DFT results

r²SCAN+SOC gives Au3Zn [I4/mmm] a formation energy of -0.13 eV/atom.

GGA-PBEsol gives ZnSrBaO<sub>2</sub>Br<sub>2</sub> [Cm] (remark: doubtful) a m<sub>h</sub>* (harmonic average over directions) of 2.129 m_0.

SevenNet-l3i5 (machine-learned potential) predicts that magnesium orthogermanate [Imma] (remark: without LO-TO splitting) has a highest phonon wavenumber at q = 0 (without LO–TO splitting) of 740 cm^-1. Measurements on Mg2GeO4 (Fd-3m) find a highest zone-centre phonon of 777 cm⁻¹ (powder, Raman).

HSE06 predicts that Al<sub>2</sub>Mo<sub>3</sub>Ta<sub>3</sub>C<sub>4</sub> [P-3m1] has a V/N of 12.7 Å3/atom.

r²SCAN gives Ca3HfZr2Sb6 [Cm] a formation energy of -0.91 eV/atom.

BEEF-vdW gives Nb<sub>2</sub>HfYGe<sub>2</sub> [P4mm] a density of states N(E) averaged over approximately E<sub>F</sub> ± 0.2 eV of 0.726 states/eV per atom.

GGA-PBEsol predicts that Y<sub>4</sub>SiGeS<sub>2</sub> [I-4m2] has a V/N of 22.4 Å3/atom.

PET-OMAD-S (machine-learned potential) predicts that TiBaN2 [P4/nmm] has a formation energy of -1.42 eV/atom.

GGA-PBEsol predicts that Ca2O2Cl3 [C2/m] (-2% uniaxial strain along [100]) has a density of states N(E) averaged over approximately E<sub>F</sub> ± 0.2 eV of 0.620 states/eV per atom, a strain energy E<sub>s</sub> of 0.601 meV atom⁻¹ and a uniaxial stress σ (positive in tension) of -0.403 GPa.

MACE-MPA-0 (machine-learned potential) predicts that Ru<sub>2</sub>SrS<sub>4</sub>O<sub>2</sub> [C2] (-2% biaxial strain in the (001) plane) (remark: doubtful: it relaxed to a cell whose proportions differ from the given one's by over 8%; without LO-TO splitting) has a highest phonon wavenumber at q = 0 (without LO–TO splitting) of 427 cm^-1.

LC-ωPBE predicts that MgHg5Se4Te2 [P3m1] (+1% biaxial strain in the (0001) plane) has a calculated direct gap E<sub>g</sub>,dir of 4.181 eV, a strain energy E<sub>s</sub> of 1.840 meV atom⁻¹ and an average in-plane stress (tensile positive) of 1.011 GPa.

GGA-PBEsol gives ZrTa2MoB4 [Pmm2] a density of states N(E) averaged over approximately E<sub>F</sub> ± 0.2 eV of 0.211 states/eV per atom, a G<sub>Hill</sub> of 203.7 GPa, a modulus of elasticity (Hill average) of 488.7 GPa, a Poisson's ratio (Hill) of 0.200, a longitudinal sound velocity v<sub>l</sub> (polycrystalline) of 7.070 km s⁻¹ and an isotropic aggregate V<sub>S</sub> of 4.331 km s⁻¹.